DFT results

lanthanum scandate in P$\bar{6}$m2, at 3 GPa by B3LYP → theoretical band gap 3.3 eV [measured: LaScO3 (Pnma) at ambient pressure: band gap 6.0 eV (onset of optical conductivity)]